Simulation summary

Within r2SCAN meta-GGA, Zn8FeGa3O9N3 (space group P1) is found to have a rigidity modulus of 50 GPa and a Young's modulus E of 135 GPa.
2H-tin(IV) sulfide (space group P-3m1) was studied in DD-RSH-CAM with spin-orbit coupling, where its calculated band gap E_g equals 2.69 eV. As measured, it has a band gap of 2.21 eV (CdI2 type, indirect, optical absorption).
Within r2SCAN+rVV10, the NbVO5 (001) surface (space group P2_1/m) is found to have a specific surface energy of 0.54 J/m2.
Cs2TlInBr6 (space group P21/c) was studied in r2SCAN+rVV10, where its magnetization M equals 0.00 μB per atom.
Within r2SCAN meta-GGA, a neutral vacant Cd site in CdAl3SiP5 (space group P2_1) is found to have a change in net magnetic moment per vacancy of 2 μ_B.
Tl8TiO6 (space group R-3) was studied in r2SCAN+rVV10, where its rigidity modulus equals 8 GPa and its Young's modulus E equals 21 GPa.
Within r2SCAN meta-GGA, KInO2 (space group Pbca) is found to have a magnetization M of 0.00 μB per atom.
Within r2SCAN meta-GGA, ZnSeO3 (space group Pbca) is found to have a bulk modulus K of 57 GPa.
Mg5RhPd5Bi (space group Pmma) was studied in r2SCAN meta-GGA, where its calculated band gap E_g equals 0.00 eV.
Within r2SCAN meta-GGA, silicon dioxide (space group C2/c) is found to have a ΔH_f of -2.99 eV/atom. In experiments on SiO2 (P3121), the formation enthalpy is -910.9 kJ/mol (298 K, Kubaschewski thermochemical tables).
Within r2SCAN+rVV10, ScSiSe3 (space group R-3) is found to have a volume per atom of 24.3 Å^3/atom.
Within HSE06 hybrid DFT, FeAl2VO6 (space group R3) (remark: the magnetic order is undecided) is found to have a highest magnetic moment on any atom of 3.95 μ_B, a saturation magnetization of 0.00 T and a magnetic energy difference ΔE = E_other − E_FM (lowest-energy other order) of -55 meV per magnetic atom.